formula & space group & case & expt. & theory & remark & result \\
\hline
monoclinic NiV₂Se₆ & C2/m & Ti_V, substituted fraction x = 1/6 & - & PET-MAD-S 1.6 (machine-learned potential) & doubtful: it includes the strain energy of another functional's geometry & ΔE_sub -1.15 eV \\
monoclinic RbK₂Ag₃C₆ & C2/m & - & - & TM & doubtful & harmonic mean of the directional hole effective masses 1.390 m0 \\
plumboselite (Pb₃SeO₅) & - & Te_Se, substituted fraction x = 1/4 & - & rVV10 & - & ΔE_sub -0.33 eV \\
orthorhombic SrCuZn₃ & Cmcm & (100) face, thickness t = 9.0 Å & - & r2SCAN+D3(BJ) & - & calculated Eg 0.00 eV \\
orthorhombic LaGaSbBi & C222₁ & - & - & PET-OMat-S (machine-learned potential) & - & frequency of the lowest Γ-point optical mode (negative values denote imaginary frequencies) 32.04 cm^-1 \\
tetragonal Ta₂V₂Cr₇WMo₄ & I-42m & - & - & optPBE-vdW & doubtful: it includes the strain energy of another functional's geometry & ΔH_mix relative to TaVW₄Mo₂ (P-4m2) and TaVCr₄Mo₂ (P-4m2) 10.22 meV atom⁻¹ \\
SrCa6Mg2 & P4/mmm & neutral Ca vacancy (site 2 of 3), 36-atom cell & - & HSE06 hybrid DFT & - & DOS near EF (about ±0.4 eV) 0.872 states/eV per atom \\
rhombohedral NbMo₇ & R-3m & - & - & v2-sregTM & - & DOS near EF (about ±0.4 eV) 0.553 states/eV per atom \\
tetragonal VPd₂NiGe₂ & P-4m2 & (001) face, thickness t = 6.6 Å & - & r2SCAN meta-GGA & - & DOS near EF (about ±0.2 eV) 0.423 states/eV per atom; spin polarisation in the vicinity of the Fermi level 4.63 %; largest single-site spin moment (m_max) 1.693 μ_B \\
tetragonal Ni₆InSb & P4/mmm & - & - & PBEsol+DMFT & - & max. long-lived d moment (PM state) 0.142 μ_B; maximum instantaneous local moment of a d shell 0.999 μ_B \\
monoclinic GaAl₂N₃ & C2/m & (100) face, thickness t = 12.3 Å & GaAl2N3 (alloy, P63mc): band gap = 4.87 eV (film, optical transmittance and reflectance) & r2SCAN+D3(BJ) & - & calculated minimum direct band gap 2.567 eV \\
Mg2PtPd3 & Cmmm & neutral Pd vacancy (next to 4 Mg, 4 Pd and 4 Pt), 36-atom cell, from the pure elements & - & r2SCAN meta-GGA & - & energy of formation 1.45 eV \\